formula, symmetry, functional, remark, formation energy [eV per atom], expt.
tetragonal Al₂GaF₉, P4/mmm, DFT (PBE), -, -3.20, -
orthorhombic platinum monogermanide, -, MACE-MPA-0 (machine-learned potential), -, -0.49, formation enthalpy = -90.79 kJ/mol (direct synthesis calorimetry)
tetragonal Cr₂TaNbN₂, P4mm, PET-OMat-S (machine-learned potential), -, -0.73, -
monoclinic InSb₃Se₂Te₄, Cm, PET-MAD-S 1.6 (machine-learned potential), -, -0.27, -
Ge4Si, I-4m2, PET-MAD-S 1.6 (machine-learned potential), -, 0.01, -
β-silver(I) telluride, -, DFT (PBEsol), -, -0.04, "formation enthalpy = -36 kJ/mol, or -0.124 eV/atom (298.15 K)"
KLa2TaO6, P21/c, optB88-vdW, doubtful: it includes the strain energy of another functional's geometry, -3.46, -
tetragonal SnCdZnO₃, P4mm, SevenNet-l3i5 (machine-learned potential), doubtful: it includes the strain energy of another functional's geometry, -0.97, -
tetragonal CdVSc, I4mm, DFT (r2SCAN), doubtful: it includes the strain energy of another functional's geometry, 0.14, -
KNa2BN2, I4/mmm, DFT (PBEsol), -, -0.55, -
Pb2Si3C5, P3m1, PW91, doubtful: it includes the strain energy of another functional's geometry, 0.68, -
rhombohedral NbHfCN, R3m, revTPSS, doubtful: it includes the strain energy of another functional's geometry, -1.25, -
monoclinic Cd₂Li₄SiGeO₈, Pm, DFT (PBE), doubtful: it includes the strain energy of another functional's geometry, -1.97, -
LiPbGe, P63/mmc, DFT (r2SCAN), -, -0.02, -
trigonal Al₃P₂Sb, P3m1, PET-OMAD-S (machine-learned potential), -, -0.36, -
trigonal stannic oxide, P3₂21, PBE+D3, doubtful: it includes the strain energy of another functional's geometry, -1.37, "SnO2 (rutile, P42/mnm): formation enthalpy = -138.8 kcal/mol"